Simulation summary

Task: estimate the LDA result for ZrHfAs3Se (space group P4mm) (+3% biaxial strain in the (110) plane).
Answer: cell volume per atom 19.2 Å^3/atom

Task: estimate the PBE result for cubic barium fluoride (-2% biaxial strain in the (110) plane) (remark: without LO-TO splitting).
Answer: highest optical phonon frequency at Γ 251 1/cm
When unstrained BaF2 (fluorite, Fm-3m) is measured, the highest zone-centre phonon is 240.9 cm⁻¹ (single crystal, 300 K, Raman spectroscopy).

Q: What does PBE give for ZrOS (space group I-4m2)?
A: The electron effective mass m* is 0.18 m_e.

Task: estimate the HSE06@PBE result for RuLaBa2O6 (space group P-1) (+1% uniaxial strain along [100]).
Answer: total magnetic moment per atom 0.30 μB per atom